Simulation summary

formula; symmetry; case; theory; remark; result; experiment
Fe-Pt compound FePt; P4/nmm, #129; -; HSE06; doubtful: it relaxed to a cell whose proportions differ from the given one's by over 8%; "density of states within about 0.2 eV of the Fermi level 0.299 states/eV per atom; spin polarisation near the Fermi level -21.84 %; largest spin moment on one atom 3.413 μB"; FePt (P4/mmm): ordered moment 2.8 μB (for Fe)
Au-Cu compound Au6Cu; P4/mmm, #123; -; PBEsol; -; density of states within about 0.2 eV of the Fermi level 0.283 states/eV per atom; -
tantalum gallium germanide (Ta2GaGe); R3m, #160; -; TM; -; "density of states within about 0.2 eV of the Fermi level 0.593 states/eV per atom; mean Fermi velocity 5.155 10⁵ m/s"; -
Sr6AsN; C2/m; -1% uniaxial strain along [100]; r²SCAN+D3(BJ)-ATM; -; "density of states within about 0.2 eV of the Fermi level 0.761 states/eV per atom; energy relative to the unstrained cell 0.486 meV/atom; uniaxial stress, positive in tension -0.341 GPa"; -